Compound  Symmetry  System  experimental value  Theory  Calculated band gap [eV]
Sc4GaN5  Immm  -  -  GGA-PBEsol  0.31
Al$_{4}$InP$_{3}$Se$_{3}$  Pmm2  on the lattice of Al4GaP3Se3  -  LDA  0.95
Rh$_{2}$Ga$_{2}$Ge (rhodium gallium germanide)  P$\bar{3}$m1  -  -  r²SCAN  0.00
MgZnSeS  P1  +1.2% biaxial strain in the (001) plane  -  LDA  1.64
Zr3NbZn2  P4/mmm  -  -  HSE  0.00
Ag$_{2}$BiSbSe$_{4}$  P2/m  -  -  GGA-PBEsol  0.00
Ca$_{2}$CN$_{2}$Cl$_{2}$  C2/m  -  -  HSE  6.00
ZnHgTe$_{2}$ (zinc mercury telluride)  P3m1  +3% biaxial strain in the (11-20) plane  -  r²SCAN  0.00
BaSbO$_{3}$  R$\bar{3}$  -  BaSbO3 (breathing-distorted cubic perovskite, Fm-3m): smallest direct gap = 2.54 eV (powder, 300 K, diffuse reflectance spectroscopy)  LDA  0.62
Al$_{2}$Cu$_{2}$S$_{2}$TeSe  Cm  -  -  GAM  0.48
chalcopyrite cadmium tin arsenide  -  -  band gap = 0.26 eV (chalcopyrite, 298 K)  BEEF-vdW  0.00
Zr$_{3}$TiS$_{8}$ (zirconium titanium sulfide)  R$\bar{3}$m  at 4 GPa  -  r2SCANh  0.78
Na$_{2}$Be$_{2}$AsP  C2/m  -  -  DD-r2SCANH  2.35
CdZn$_{6}$S$_{7}$ (cadmium zinc sulfide)  R3m  +3.6% shear strain between [11-20] and [0001]  -  PBE0  3.41
RbCaCl$_{3}$ (rubidium calcium chloride)  Pm$\bar{3}$m  -  -  optB88-vdW  4.99
Ga$_{4}$AlP$_{3}$NSb  Cm  -  -  HSE  0.00